When Cs2KAgF6 (Fm-3m) is measured, the volume is 19.31 Å³/atom (diffraction). When Cs₂KAgF₆ double perovskite is calculated with PBE, the volume is 21 Å³/atom.
We ran r2SCAN+U on Li₅V₃Te₇O₃₀ (space group P1) and found that its volume is 12 Å³/atom.
When Zr2N2Te (space group P63/mmc) is calculated with r2SCAN+rVV10, the volume is 17 Å³/atom.
Experimentally, CoO (Fm-3m) has a volume of 9.68 Å³/atom (diffraction). We ran r2SCAN+U on CoO (space group Pm-3n) and found that its volume is 15 Å³/atom.
We ran PBEsol on BaNiAs (space group P6₃/mmc) and found that its volume is 23 Å³/atom.
When CdSnSeBr₂ (space group Pnma) is calculated with r2SCAN+rVV10, the volume is 29 Å³/atom.
When Ba₂NbMoO₆ (space group Fm3̄m) is calculated with HSE06, the volume is 14 Å³/atom.
We ran r2SCAN on SiB₂O₅ (space group P6̄) and found that its volume is 23 Å³/atom.
When TlLuHgSe₃ (space group Cmcm) is calculated with r2SCAN+rVV10, the volume is 27 Å³/atom.
We ran PBE on K₃Ag₃P₂ (space group R3̄m) and found that its volume is 27 Å³/atom.
When Cu₂ZnO₃ (space group I4̄m2) is calculated with r2SCAN, the volume is 11 Å³/atom.
In the lab, BeSiN2 (Pna21) shows a volume of 8.36 Å³/atom (diffraction). When wurtzite-derived BeSiN₂ is calculated with r2SCAN, the volume is 8 Å³/atom.
We ran PBE on Er4Rh7In6 (space group Im-3m) and found that its volume is 20 Å³/atom.
When La₄NiMn₃O₁₂ (space group C2/m) is calculated with r2SCAN+rVV10, the volume is 12 Å³/atom.
Experimentally, Bi2O3 (P-421c) has a volume of 16.88 Å³/atom (diffraction). We ran PBE on Bi₂O₃ (space group C2) and found that its volume is 16 Å³/atom.
When K₂MnO₂ (space group Ibam) is calculated with HSE06, the volume is 18 Å³/atom.
When CuMoO4 (P-1) is measured, the volume is 12.68 Å³/atom (diffraction). When CuMoO4 (space group I41/a) is calculated with r2SCAN, the volume is 11 Å³/atom.
We ran r2SCAN on CaMn3Si2 (space group P6/mmm) and found that its volume is 16 Å³/atom.
When Gd₆PtAu₂ (space group P6̄2m) is calculated with PBE, the volume is 27 Å³/atom.
We ran r2SCAN+rVV10 on Li₂CuSb (space group P6₃/mmc) and found that its volume is 18 Å³/atom.
Experimentally, BaAl2Te4 (P4/nbm) has a volume of 34.77 Å³/atom (diffraction). We ran HSEsol on BaAl2Te4 (space group P4/nbm) and found that its volume is 34 Å³/atom.
We ran r2SCAN on I-Cu₂WS₄ and found that its volume is 22 Å³/atom.
When SrMnO₂ (space group Cmcm) is calculated with r2SCAN, the volume is 14 Å³/atom.
We ran r2SCAN+rVV10 on CrClF (space group Pmmn) and found that its volume is 18 Å³/atom.